crystal, symmetry, case, measured, theory, remark, result
NiPtSi, P3m1, -, -, DFT-LDA, doubtful: it includes the strain energy of another functional's geometry, formation energy -0.55 eV/atom
Al₃Y, Fm3̄m, -, -, PW91, -, softest optical mode frequency at q = 0 (negative if unstable) 140.7 cm^-1
O₆SnTi₂, C2, -, -, DFT (PBEsol), -, volume 18.8 Å^3/atom
STe₃Zn₄, Cm, "uniaxial [010] strain of +3%, laterally clamped", -, Stillinger-Weber (force field), -, "strain energy per atom 7.722 meV per atom; σ (uniaxial, tension positive) 2.987 GPa"
GeSi₅Sn₂, Pm, (100)-plane biaxial strain: +4.5%, -, GFN1-xTB (tight binding), -, strain energy per atom 38.78 meV per atom; average in-plane stress (tensile positive) 5.217 GPa
Ca₃P₂, P3̄m1, uniaxial [112̄0] strain of +2%, -, PBE0, -, calculated min. direct gap 2.814 eV
Ag, Fm-3m, +2.4% uniaxial strain along [110], -, PET-OMAD-S (machine-learned potential), -, "strain energy per atom 2.793 meV per atom; σ (uniaxial, tension positive) 2.171 GPa"
Ga₂S₃Sb₂Te₃, -, "nanosheet, lattice parameters set to Sc₂Sb₂S₃Te₃ values", -, DFT (PBEsol), doubtful, ionization potential (IP) 5.00 eV
CsSnClI2, Pmmm, -, -, WC, -, calculated min. direct gap 1.731 eV
CdTe, -, (001)-plane biaxial strain: -3%, unstrained CdTe (F-43m): volume = 34.01 Å³/atom (diffraction), DFT (PBEsol), -, volume 33.5 Å^3/atom
AgI, -, nanosheet, -, DFT (PBEsol), -, formation energy -0.34 eV/atom
KAlZr2O6, Amm2, -, -, SevenNet-0 (machine-learned potential), without LO-TO splitting, ω_max(Γ) 830 cm^-1